| crystal | symmetry | system | method | remark | mean atomic volume [A^3/atom] | measured |
|---|---|---|---|---|---|---|
| white tin (tin) | - | - | PET-OMat-S (machine-learned potential) | - | 28.5 | volume = 27.05 Å³/atom (diffraction) |
| LaRu3Si2 | P6/mmm | started as P63/mcm | DFT-PBEsol | - | 16.4 | LaRu3Si2 (P63/m): volume = 16.55 Å³/atom (diffraction) |
| MnFeNi6 | P4/mmm | +0.5% biaxial strain in the (100) plane | MACE-MPA-0 (machine-learned potential) | - | 11.4 | - |
| wurtzite indium antimonide | No. 186 | +1% equibiaxial strain in (0001) | DFT-PBEsol | - | 35.0 | unstrained InSb (F-43m): volume = 34.12 Å³/atom (diffraction) |
| Al2ScN3 | P3m1 | - | PET-MAD-S 1.6 (machine-learned potential) | - | 11.7 | - |
| MgZn5O6 | R3 | -2% biaxial strain in the (0001) plane | MACE-MPA-0 (machine-learned potential) | - | 12.1 | - |
| monoclinic SnC3O8 | No. 5 | - | DFT-PBEsol | - | 9.4 | - |
| rhombohedral Hf5Si4N | No. 166 | - | DFT-PBEsol | - | 16.9 | - |
| cubic LiPdGa2 | No. 225 | under 15 GPa | MS2 | - | 12.6 | LiPdGa2 (Fm-3m) at ambient pressure: volume = 13.87 Å³/atom (diffraction) |
| hexagonal niobium diboride | - | - | LAK | - | 9.5 | - |
| trigonal In3GaTe4 | No. 156 | - | DFT (LDA) | - | 33.2 | - |
| B2 TiZn | No. 221 | starting from the Pmma phase | DFT-r2SCAN | - | 15.2 | - |
| tetragonal Sr4Bi2O | No. 139 | - | DFT-r2SCAN | - | 31.7 | - |
| monoclinic Na4FeO3 | No. 9 | - | DFT-PBEsol | - | 14.8 | volume = 14.99 Å³/atom (diffraction) |
| tetragonal InBa2NbO6 | No. 123 | under 4.5 GPa | DFT-PBEsol | - | 13.8 | - |
| cubic NaSb | No. 216 | - | PET-OMat-S (machine-learned potential) | - | 46.7 | NaSb (P21/c): volume = 29.80 Å³/atom (diffraction) |
| zincblende zinc sulfide | No. 216 | +1% equibiaxial strain in (111) | Stillinger-Weber (force field) | - | 19.9 | unstrained ZnS (F-43m): volume = 19.09 Å³/atom (diffraction) |
| rhombohedral alumina (Al2O3) | No. 148 | [0001] axis strained uniaxially by +1% | PBE+D3(BJ) | - | 9.1 | unstrained Al2O3 (R-3c): volume = 8.47 Å³/atom (diffraction) |
| rhombohedral PdHfO3 | No. 148 | - | PET-OMAD-S (machine-learned potential) | - | 12.2 | - |
| tetragonal Ba3Zr2SnO9 | No. 123 | under 4 GPa | rigid-ion Morse (force field) | - | 14.2 | - |
| rhombohedral germanium selenide | - | -1% equibiaxial strain in (0001) | PET-MAD-S 1.6 (machine-learned potential) | doubtful: it relaxed to a cell whose proportions differ from the given one's by over 8% | 23.7 | unstrained GeSe (Pnma): volume = 22.57 Å³/atom (diffraction) |
| BaFeVF7 | C2 | - | PBE+U | - | 14.2 | - |
| cubic ZnCdGa4O8 | No. 216 | -4.5% equibiaxial strain in (001) | GFN1-xTB (tight binding) | - | 11.5 | - |
| HfGeSi4N8 | R3m | - | TPSS | - | 9.5 | - |